DFT results

formula  symmetry  case  theory  cell volume per atom [Å³/atom]  observed
Ge2SbInTe5  P3m1  ordered, space group P3m1, 20% unlike pairs  r2SCAN+rVV10  29.4  -
PdPtGeSi  Pm  -1.2% [001] uniaxial strain  r²SCAN  15.6  -
AuHgSn8  C222  -  SevenNet-l3i5 (machine-learned potential)  27.6  -
AuSi4  Ccce  -  GGA-PBEsol  16.0  -
In4P3Sb  Amm2  -  LDA  27.1  -
Li8SiO6  P6_3cm  -  rigid-ion Morse (force field)  9.3  volume = 9.03 Å³/atom (diffraction)
cubic perovskite PbSnO3  Pm-3m  at p = 5 GPa  rVV10  13.7  PbSnO3 (Fd-3m) at ambient pressure: volume = 15.39 Å³/atom (diffraction)
CoCuSi2  Pmn2_1  biaxially strained by -2.25% in the (100) plane  GGA-PBE  12.3  -
VTaC2  P-6m2  -  MACE-MPA-0 (machine-learned potential)  10.0  -
Sc4AlN5  Immm  -  GGA-PBEsol  10.7  -
K2PtCl6-type Rb2TiCl6  -  -  GGA-PBEsol  26.9  volume = 27.13 Å³/atom (diffraction)
HgS  P6_3mc  +2% [11-20] uniaxial strain  Stillinger-Weber (force field)  25.3  unstrained HgS (F-43m): volume = 25.05 Å³/atom (diffraction)
YSc6N7  C2/m  biaxially strained by +2% in the (010) plane  GGA-PBE  12.4  -
zinc blende SnC  -  -  PET-OMAD-S (machine-learned potential)  15.9  -
GeS2  Ibam  -  rVV10  25.9  GeS2 (I-42d): volume = 22.88 Å³/atom (diffraction)
In5ScN6  P31m  -  GFN1-xTB (tight binding)  14.6  -